When TaAs (I41md) is measured, the highest zone-centre phonon is 260.9 cm⁻¹ (non-centrosymmetric body-centred tetragonal, single crystal, 300 K, polarized Raman scattering). At the SOGGA11 level, tantalum arsenide in I4<sub>1</sub>md (remark: without LO-TO splitting) shows an ω<sub>max</sub>(Γ) of 243 cm-1.
According to DFT-PBEsol, PbB<sub>2</sub>SnO<sub>6</sub> in R-3 (remark: without LO-TO splitting) has an ω<sub>max</sub>(Γ) of 1216 cm-1.
At the DFT-PBEsol level, In<sub>2</sub>Zn<sub>2</sub>HgO<sub>6</sub> in R3m (remark: without LO-TO splitting) shows an ω<sub>max</sub>(Γ) of 655 cm-1.
At the DFT (r2SCAN) level, Sc4SbTe4 in C2/m (-1% uniaxial strain along [001]) (remark: without LO-TO splitting) shows an ω<sub>max</sub>(Γ) of 230 cm-1.
According to DFT (r2SCAN), InAuY in P-62m (keeping the YPdIn lattice) (remark: without LO-TO splitting) has an ω<sub>max</sub>(Γ) of 187 cm-1.
At the DFT (r2SCAN) level, strontium aluminosilicate in P-3 (remark: without LO-TO splitting) shows an ω<sub>max</sub>(Γ) of 1180 cm-1.
According to DFT-PBEsol, Mg2Ni4AsP3 in Amm2 (+1.8% shear strain between [100] and [001]) (remark: without LO-TO splitting) has an ω<sub>max</sub>(Γ) of 493 cm-1.
According to DFT-PBEsol, TiNbCN in Pmma (remark: without LO-TO splitting) has an ω<sub>max</sub>(Γ) of 773 cm-1.
According to DFT (r2SCAN), Be<sub>3</sub>HgS<sub>2</sub>Se<sub>2</sub> in Pmm2 (remark: without LO-TO splitting) has an ω<sub>max</sub>(Γ) of 597 cm-1.
According to DFT-PBEsol, SnZr<sub>4</sub>Sc in Cmmm (remark: without LO-TO splitting) has an ω<sub>max</sub>(Γ) of 218 cm-1.
At the DFT-PBEsol level, AlAgPd<sub>2</sub> in P4/mmm (remark: without LO-TO splitting) shows an ω<sub>max</sub>(Γ) of 330 cm-1.
At the HISS level, inverse Heusler CoFe<sub>2</sub>Si (-0.75% (001) biaxial strain) (remark: doubtful: the cells may be in different spin or electronic states, so their differences needn't come from the stated change; without LO-TO splitting) shows an ω<sub>max</sub>(Γ) of 350 cm-1.
At the SevenNet-l3i5 (machine-learned potential) level, SnNbHfC in P-3m1 (remark: without LO-TO splitting) shows an ω<sub>max</sub>(Γ) of 512 cm-1.
At the DFT (r2SCAN) level, ordered BeHg<sub>2</sub>Te<sub>0.5</sub>Se<sub>2.5</sub> in Cm (-1.5% (001) biaxial strain) (remark: without LO-TO splitting) shows an ω<sub>max</sub>(Γ) of 501 cm-1.
At the HISS+SOC level, SnCs<sub>2</sub>Cl<sub>2</sub>I<sub>2</sub> in I4/mmm (-0.8% (100) biaxial strain) (remark: without LO-TO splitting) shows an ω<sub>max</sub>(Γ) of 113 cm-1.
At the r2SCAN+D3(BJ)-ATM level, HgLi<sub>2</sub>Br<sub>4</sub> in P-42m (remark: without LO-TO splitting) shows an ω<sub>max</sub>(Γ) of 346 cm-1.
At the DFT-PBEsol level, SnPbSe<sub>2</sub> in Pmmn (remark: without LO-TO splitting) shows an ω<sub>max</sub>(Γ) of 138 cm-1.
At the PET-OMAD-S (machine-learned potential) level, Zr<sub>6</sub>C<sub>5</sub> in C2/m (remark: without LO-TO splitting) shows an ω<sub>max</sub>(Γ) of 634 cm-1.
According to PET-OMat-S (machine-learned potential), Ti2ZrVGe2 in P-4m2 (-1% biaxial strain in the (001) plane) (remark: without LO-TO splitting) has an ω<sub>max</sub>(Γ) of 329 cm-1.
According to HISS, RhPtScMg in F-43m (remark: without LO-TO splitting) has an ω<sub>max</sub>(Γ) of 309 cm-1.
According to hybrid DFT (HSE06), Al<sub>3</sub>ZnBa in I-4m2 (remark: without LO-TO splitting) has an ω<sub>max</sub>(Γ) of 310 cm-1.
At the DFT-PBEsol level, HfSnSiGeO<sub>7</sub> in P1 (ε_[001] = -3.6%, uniaxial) (remark: without LO-TO splitting) shows an ω<sub>max</sub>(Γ) of 919 cm-1.
According to DFT (r2SCAN), Ge<sub>2</sub>C<sub>3</sub> in Imma (remark: without LO-TO splitting) has an ω<sub>max</sub>(Γ) of 992 cm-1.
According to HSE06+D3(BJ), carbon ditelluride in Ibam (remark: without LO-TO splitting) has an ω<sub>max</sub>(Γ) of 1048 cm-1.
Experiment gives Pb3O4 (minium, P42/mbc) a highest zone-centre phonon of 548 cm⁻¹ (powder, 295 K, micro-Raman). At the DFT-PBEsol level, Pb3O4 in Pbam (remark: without LO-TO splitting) shows an ω<sub>max</sub>(Γ) of 495 cm-1.
According to DFT (r2SCAN), ordered GeS<sub>0.2</sub>Se<sub>0.6</sub>Te<sub>0.2</sub> in R3m (at 3 GPa) (remark: without LO-TO splitting) has an ω<sub>max</sub>(Γ) of 254 cm-1.
According to hybrid DFT (HSE06), ordered Ga<sub>0.75</sub>Al<sub>0.25</sub>P<sub>0.25</sub>As<sub>0.75</sub> in P3m1 (remark: without LO-TO splitting) has an ω<sub>max</sub>(Γ) of 386 cm-1.
At the WC level, MgHgZn2Se4 in P-4m2 (-1.5% biaxial strain in the (001) plane) (remark: without LO-TO splitting) shows an ω<sub>max</sub>(Γ) of 337 cm-1.
According to PET-OMat-S (machine-learned potential), ordered In<sub>0.6</sub>Al<sub>0.4</sub>P<sub>0.8</sub>Sb<sub>0.2</sub> in Imm2 (keeping the In<sub>3</sub>Al<sub>2</sub>As<sub>4</sub>Sb lattice) (remark: without LO-TO splitting) has an ω<sub>max</sub>(Γ) of 357 cm-1.
According to DFT-PBEsol, MnCo2Al in Fm-3m (+0.8% biaxial strain in the (001) plane) (remark: without LO-TO splitting) has an ω<sub>max</sub>(Γ) of 358 cm-1.
According to r2SCAN+D3(BJ)-ATM, ordered Sr<sub>2</sub>PCl<sub>0.5</sub>Br<sub>0.5</sub> in P2/m (remark: without LO-TO splitting) has an ω<sub>max</sub>(Γ) of 274 cm-1.
At the DFT (r2SCAN) level, SnPb<sub>2</sub>MgTe<sub>4</sub> in P2/m (remark: without LO-TO splitting) shows an ω<sub>max</sub>(Γ) of 160 cm-1.